O3-NaTiO2: calculated and measured properties

Lattice constant a. Experiment gives 3.045 Å (295 K, powder diffraction) and 3.037 Å (powder XRD). Calculations give 2.975 Å with r2SCAN meta-GGA, 2.995 Å with DFT (PBE) and 2.955 Å with DFT (PBEsol).

Lattice constant c. Experiment gives 16.262 Å (295 K, powder diffraction) and 16.26 Å (powder XRD). Calculations give 16.46 Å with DFT (PBEsol), 16.61 Å with DFT (PBE) and 16.36 Å with r2SCAN meta-GGA.